Calculations on Ni$_{9}$CuZn$_{8}$TlTe$_{2}$ [I$\bar{4}$m2, No. 119] with r2SCAN yield a ΔH$_{f}$ of -0.21 eV/atom. With r2SCAN, we obtain for MnFe$_{3}$O$_{2}$N$_{3}$ [P3m1, No. 156] a net spin moment of 0.00 μB/atom. With HSE06, we obtain for MgSi2O5 [Pbcn] a calculated minimum direct band gap of 6.45 eV. Calculations on BiCuS$_{2}$ [P3m1, No. 156] with r2SCAN yield a hydrogenic donor binding energy of 1.1 meV, an a$_{B}$* of a hydrogen-like donor of 110.6 Å and a static relative permittivity ε$_{r}$ screening a point charge of 66.4. With r2SCAN, we obtain for the (111) face of K$_{4}$SnO [F$\bar{4}$3m, No. 216] a surface energy of 0.17 J m⁻². With r2SCAN, we obtain for Hg$_{4}$Zr$_{11}$N$_{10}$ [R$\bar{3}$m, No. 166] a ΔH$_{f}$ of -1.56 eV/atom. Calculations on the (0001) face of Ti$_{4}$Au$_{3}$TlC$_{2}$ [P$\bar{6}$m2, No. 187] with RPBE yield a RPBE adsorption energy of OH of 0.93 eV. With r2SCAN+U+rVV10, we obtain for Co$_{2}$TeO$_{6}$ [P$\bar{3}$1m, No. 162] an energy barrier for interlayer sliding of 2.33 meV Å⁻². Calculations on NaSb(PO$_{4}$)$_{2}$ [C2/m, No. 12] with r2SCAN yield a volume per atom of 12.8 Å³/atom. Calculations on Ba$_{2}$NbAs$_{3}$ [Pnma, No. 62] with r2SCAN+rVV10 yield a shear modulus G of 21 GPa and a Young's modulus of 55 GPa. Calculations on Sc$_{3}$Zr$_{3}$Ni$_{2}$ [Amm2, No. 38] with r2SCAN yield a ΔH$_{f}$ of -0.21 eV/atom. With HSE06, we obtain for BiInO$_{3}$ [R$\bar{3}$, No. 148] a calculated bandgap of 2.64 eV. With r2SCAN+rVV10, we obtain for the (101) face of AgCu$_{2}$PSe$_{4}$ [I$\bar{4}$, No. 82] a surface energy of 0.40 J m⁻². Calculations on the (001) face of In$_{3}$Se$_{4}$S [Cm, No. 8] (slab: large) with RPBE yield a RPBE adsorption energy of COOH of 0.11 eV. With r2SCAN, we obtain for LiWP [P4/nmm, No. 129] a ΔH$_{f}$ of -0.43 eV/atom. With BEEF-vdW, on RPBE's structures, we obtain for the (001) face of NbGeAs [P4/nmm, No. 129] (slab: large) an E$_{ads}$(H) from BEEF-vdW of 0.07 eV. With r2SCAN+rVV10, we obtain for La$_{2}$MgSiN$_{4}$ [P2$_{1}$/m, No. 11] a ΔH$_{f}$ of -1.50 eV/atom. With r2SCAN, we obtain for RbNaLiTlF$_{6}$ [C2/c, No. 15] a net spin moment of 0.00 μB/atom. Calculations on YOCl [Pmmn] with r2SCAN yield a ΔH$_{f}$ of -3.37 eV/atom. As measured, YOCl (P4/nmm) has a formation enthalpy of -1005 kJ/mol (powder, 298 K, solution calorimetry in 4 N HCl). Calculations on Zr$_{8}$O$_{2}$N [P$\bar{3}$m1, No. 164] with r2SCAN yield a net spin moment of 0.00 μB/atom. With r2SCAN, we obtain for La$_{2}$Mn$_{3}$O$_{9}$ [C2/m, No. 12] a density of 6.05 g cm⁻³, a decomposition energy ΔE$_{d}$ (compound minus competing phases) of 62 meV per atom and a cohesion energy of 5.71 eV/atom. With r2SCAN+rVV10, we obtain for KZr$_{6}$AlSi$_{9}$Te$_{2}$ [P$\bar{4}$m2, No. 115] an area-weighted mean surface energy from the Wulff construction of 0.90 J m⁻², an area fraction of the dominant facet family in the Wulff shape of 61 %, a flatness of the Wulff construction of 3.32, an elongation of the equilibrium crystal shape of 1, a sphericity Ψ of the equilibrium particle shape of 0.73 and a 5 nm particle formation energy of -0.614 eV/atom. With r2SCAN, we obtain for the neutral oxygen vacancy in Sr$_{10}$Ni$_{5}$O$_{19}$ [Immm, No. 71] (O-rich conditions) a ΔE$_{f}$ of 0.47 eV. Calculations on (NH$_{4}$)$_{2}$C$_{2}$O$_{4}$·H$_{2}$O [P2$_{1}$2$_{1}$2, No. 18] with r2SCAN yield a volume per atom of 8.1 Å³/atom. In experiments on it, the volume is 8.30 Å³/atom (diffraction). Calculations on the (001) face of NaCrAs [P4/nmm, No. 129] with RPBE yield a DFT (RPBE) adsorption energy for H* of 0.55 eV, a RPBE adsorption energy of OH of -0.08 eV and a RPBE ΔΔE_ads (H − OH) of 0.64 eV. Calculations on a hydrogen interstitial in Mg$_{2}$ZnO$_{3}$ [I4/mmm, No. 139] with the study of a defect (r2SCAN, against HSE06's band edges, with one trapped carrier's self-interaction removed) yield a defect formation energy at mid-gap under the most favorable growth conditions of 1.92 eV. Calculations on RbCaAu$_{2}$As$_{2}$ [P$\bar{3}$m1, No. 164] with r2SCAN yield a volume per atom of 26.2 Å³/atom. Calculations on ZnGa$_{2}$SnN$_{4}$ [I$\bar{4}$, No. 82] with HSE06 yield a calculated bandgap of 1.95 eV. With r2SCAN, we obtain for the neutral aluminum vacancy in Fe$_{2}$PdAl$_{2}$B$_{2}$ [Cmmm, No. 65] a vacancy-induced change in total magnetic moment of 0.40 Bohr magnetons. Calculations on In$_{2}$Si$_{2}$O$_{7}$ [P2$_{1}$/c, No. 14] with a search for surface states (r2SCAN) yield a calculated energy range of the band gap covered by surface states of 0.61 eV, a calculated extent of occupied surface states into the band gap of 0.25 eV and a calculated intrusion of empty surface bands into the bulk gap of 0.36 eV. Calculations on BaAgScSeS2 [P21/m] with r2SCAN yield a calculated bandgap of 0.70 eV. With a search for hops corrected in HSE06 (with a learned potential, which alone relaxed some or all structures), we obtain for α-PbO2-type SnO$_{2}$ (ion: O, by: vacancy, directions: 1) (remark: here with no correction for the supercell's size) a V_O hopping barrier E$_{mig}$ for the easiest percolating pathway at the HSE06 level of 1.47 eV.